Computed values

* CHf6N5 (space group C2/m, #12): r2SCAN calculated electronic band gap E_g with SOC included 0.00 eV
* BiIn12Mg3 (space group P4/mmm, #123): r2SCAN calculated electronic band gap E_g with SOC included 0.00 eV
* AuCd3Li8 (space group Cm, #8): r2SCAN calculated electronic band gap E_g with SOC included 0.00 eV
* Ba4CrO12Sn3 (space group Im-3m, #229): r²SCAN+U calculated electronic band gap E_g with SOC included 0.63 eV
* TiTe2 (space group R-3m): HSE06 calculated electronic band gap E_g with SOC included 0.00 eV; vs expt.: TiTe2 (P-3m1): band gap 0 eV (metallic, no gap)
* Au2Pd5Zn (space group I4/mmm, #139): r2SCAN calculated electronic band gap E_g with SOC included 0.00 eV
* CuIr2O6 (space group P4_2/mnm, #136): r²SCAN+U calculated electronic band gap E_g with SOC included 0.00 eV
* N4ScTaTi2 (space group P2/m, #10): HSE06 calculated electronic band gap E_g with SOC included 0.00 eV